| formula | space group | case | measured | functional | result |
|---|---|---|---|---|---|
| Ge2Si | C2/m | +0.5% biaxial strain in the (001) plane | - | Tersoff (force field) | lowest q = 0 optical phonon frequency ν$_{opt}$ (minus sign if imaginary) 141.4 cm⁻¹ |
| ZnCd$_{3}$O$_{4}$ | P-43m | +0.5% biaxial strain in the (001) plane | - | PET-OMat-S+D3(BJ) (machine-learned potential) | energy difference ΔE with respect to the unstrained lattice 0.157 meV/atom; mean in-plane stress σ$_{∥}$ (positive = tensile) 0.322 GPa |
| cubic cesium germanium iodide | Pm-3m | - | - | TPSS | directional harmonic mean hole mass ⟨1/m$_{h}$*⟩⁻¹ 0.067 m₀ |
| HfSSe | - | 2D slab, +2% biaxial strain in its plane | - | DFT (PBEsol) | E$_{vac}$ − E$_{VBM}$ 5.86 eV |
| C15 HfV2 | Fd-3m | - | a = 7.382 Å (polycrystal, 295 K, powder X-ray diffraction), density 9.3 g/cm³ (Laves C15) | r2SCAN meta-GGA | a-axis lattice constant 7.290 angstrom; mass density 9.614 g/cc; average nearest-neighbor distance 2.726 angstrom |
| ScGe | Fm-3m | - | - | DFT-LDA | density of states within about 0.2 eV of the Fermi energy 0.827 states/eV per atom; average Fermi velocity 5.301 10⁵ m/s; C$_{11}$ 207.7 GPa; C$_{12}$ 23.40 GPa; C$_{44}$ -14.13 GPa |
| Pt$_{2}$MnGa | Fm-3m | on the lattice of Co2MnGa | - | DFT (PBEsol) | lowest q = 0 optical phonon frequency ν$_{opt}$ (minus sign if imaginary) 144.1 cm⁻¹ |
| RbCd2AsS | I-4m2 | - | - | DFT (PBE) | cell volume per atom 33.0 A^3/atom |